tetragonal MgLaAuGe2 (space group I-4m2)
functional: HSE
calculated band gap: 0.00 eV

hexagonal ZrTe (space group P-6m2), +1.6% biaxial strain parallel to (10-10)
functional: HSE
lowest Γ-point phonon frequency excluding acoustic modes (imaginary reported as negative): 195.0 cm-1

orthorhombic MgZnCd2Te4 (space group Amm2)
functional: HSE
calculated band gap: 1.90 eV

tetragonal MgNb2Ni3 (space group P4/mmm)
functional: PET-OMat-S (machine-learned potential)
lowest Γ-point phonon frequency excluding acoustic modes (imaginary reported as negative): 90.87 cm-1

beta-V2O5 (space group P21/m)
functional: DFT-LDA
volume per atom: 10.8 Å^3/atom
expt.: V2O5 (Pmmn): volume 12.80 Å³/atom (292 K, diffraction)

trigonal CaGa2Si2 (space group P-3m1)
functional: PET-OMat-S (machine-learned potential)
E_form: -0.21 eV atom⁻¹

trigonal HfMoS3Te (space group P3m1), -0.8% biaxial strain parallel to (0001)
functional: HSEsol
calculated band gap: 0.00 eV

orthorhombic Ca3GeF2 (space group Cmcm)
functional: PET-MAD-S 1.6 (machine-learned potential)
lowest Γ-point phonon frequency excluding acoustic modes (imaginary reported as negative): 77.30 cm-1

orthorhombic HgZn2SSe2 (space group Imm2)
functional: mBJ
reciprocal of the direction-averaged inverse hole effective mass: 0.406 mₑ

hexagonal Sr2NiCuSb2 (space group P-6m2)
functional: r²SCAN+rVV10
mean density of states in a window of roughly ±0.2 eV centred on E_F: 0.532 states/eV per atom

Ag2PbSeTe2 (space group Cmc21)
functional: r²SCAN+D3(BJ)
remark: doubtful: it includes the strain energy of another functional's geometry
E_form: -0.08 eV atom⁻¹

rhombohedral Nb2CuC (space group R-3m)
functional: GGA-PBEsol
mean density of states in a window of roughly ±0.2 eV centred on E_F: 0.599 states/eV per atom
average v_F: 3.840 10⁵ m/s
G_Hill: 92.23 GPa
polycrystalline Young's modulus (Hill): 237.9 GPa
elastic tensor component C11: 357.6 GPa
elastic tensor component C12: 117.3 GPa

trigonal Cd3Zn5O8 (space group P3m1)
functional: GGA-PBEsol
volume per atom: 13.3 Å^3/atom

orthorhombic Al2NP (space group Pmn21), at a pressure of 6 GPa
functional: r²SCAN
lattice parameter a: 3.370 Å
b: 6.116 Å
unit cell dimension c: 5.424 Å
volumetric mass density: 2.939 g/cm^3
average nearest-neighbor distance ⟨d_NN⟩: 1.992 Å
minimum first-shell distance around Al: 1.891 Å

rhombohedral Sn5Ge2Si3 (space group R3m), at a pressure of 1 GPa
functional: HSE
volume per atom: 27.4 Å^3/atom

tetragonal MgHgSe2 (space group I-42d)
functional: MACE-MPA-0 (machine-learned potential)
E_form: -0.73 eV atom⁻¹

orthorhombic BaSrIr4Ge4 (space group Cmmm)
functional: r²SCAN
remark: without LO-TO splitting
ω_max(Γ): 247 cm-1

chalcopyrite CuInS2 (space group I-42d), ε_biax = +3% in the (001) plane, all other strains zero
functional: HSE
calculated band gap: 1.06 eV
expt.: unstrained CuInS2 (chalcopyrite, I-42d): band gap 1.55 eV (single crystal, 4.2 K, photoluminescence)

cubic Be4Se3O (space group P-43m), uniaxial [110] strain of +2%
functional: DFT-LDA
volume per atom: 13.6 Å^3/atom

rhombohedral Ga3AlP3Sb (space group R3m)
functional: r²SCAN+D3(BJ)
conduction-band effective mass: 0.18 mₑ

Mo6PtCu (space group Pm-3)
functional: HSE
calculated band gap: 0.00 eV

red ZnP2, ε_biax = +3% in the (001) plane, all other strains zero
functional: GGA-PBEsol
static dielectric constant: 11.5
expt.: unstrained ZnP2 (P21/c): static permittivity 9.1 (along a)

monoclinic TaNO (space group C2/m), uniaxial [001] strain of -3%
functional: GGA-PBEsol
volume per atom: 13.2 Å^3/atom
expt.: unstrained TaNO (C2/m): volume 13.51 Å³/atom (diffraction)

tetragonal HfZr2TiO8 (space group P-42m), -1% biaxial strain parallel to (100)
functional: r²SCAN
volume per atom: 10.7 Å^3/atom